Simulation summary

crystal	space group	system	functional	remark	result	experiment
calcium magnesium fluoride CaMgF₄	P4/mmm	-	r2SCAN meta-GGA	-	density 3.328 g/cm³; mean distance to the nearest neighbour 2.212 Å; mean distance from Ca to its 8 nearest neighbours 2.307 Å; mean distance from Mg to its 8 nearest neighbours 2.193 Å	-
GaAl₂PAs₂	Imm2	(010) facet, 6.0 Å film	PET-OMAD-S (machine-learned potential)	-	surface energy 0.85 J/m²	-
Ti₂SSe₂Te	P3̄m1	P on the Se site (site 1 of 2), 8.33% P	DFT-LDA	-	density of states within about 0.4 eV of the Fermi level 0.594 states/eV per atom	-
titanium tantalum carbide TiTaC₂	P4/mmm	Mn on the Ti site, 1 in 8	r2SCAN meta-GGA	-	density of states within about 0.4 eV of the Fermi level 0.314 states/eV per atom; spin polarisation near the Fermi level 10.80 %; net spin moment of the cell 3.096 μB; largest spin moment on one atom 3.195 μB	-
MgGeN₂	P3m1	(112̄0) facet, 16.0 Å film	GGA-PBEsol	-	ionization energy 4.65 eV	-
SrTe₂O₆	Cmcm	-	GGA-PBEsol	doubtful	hole mass (harmonic mean over directions) 2.466 m_e	-
CuPt-ordered InGaP₂	R3m	(112̄0) facet, 4.1 Å film	GGA-PBE	-	ionization energy 5.53 eV	-
Fe-Co compound FeCo	-	(110) film, about 8 Å thick	GGA-PBE	-	magnetic moment 2.22 μB per atom	-
titanium iridium silicide Ti₃IrSi₄	Pm	-	DFT-LDA	-	density of states within about 0.4 eV of the Fermi level 0.551 states/eV per atom; shear modulus (Hill average) 83.03 GPa; Young's modulus (Hill average) 215.6 GPa; Poisson's ratio (Hill average) 0.298	-
tantalum niobium molybdenum carbide Ta₄NbMoC₆	Cm	-	GGA-PBEsol	-	formation energy -0.55 eV per atom	-
rutile MoO2	P42/mnm	(001) surface, 4.0 Å film	DFT-LDA	-	density of states within about 0.2 eV of the Fermi level 0.277 states/eV per atom	-
zinc blende ZnO	-	(110) facet, 8.2 Å film	HSE06@PBE	-	electron affinity 4.66 eV	ZnO (phase not stated): electron affinity 4.1 eV (from conduction band level relative to vacuum)
Ni-Cu-Al compound NiCuAl₅	R3m	Zn on the Al site (site 3 of 5), 1 in 20	GGA-PBEsol	-	lattice constant a 2.779 Å; lattice constant c 44.37 Å; mean distance from the doped site to its 12 nearest neighbours 2.803 Å; change in volume per atom -0.414 %	-
IrO2	P42/mnm	-	optB88-vdW	-	formation energy -1.11 eV per atom	formation enthalpy -242 kJ/mol, or -0.837 eV/atom
Ag-Al compound AgAl	P6̄m2	-	GGA-PBEsol	-	volume 16.2 Å³ per atom	AgAl (R-3m): volume 17.18 Å³/atom (diffraction)
HfTeS₂	P2₁/m	sheet, 2 layers	PBE+D3(BJ)	-	work function 4.59 eV	-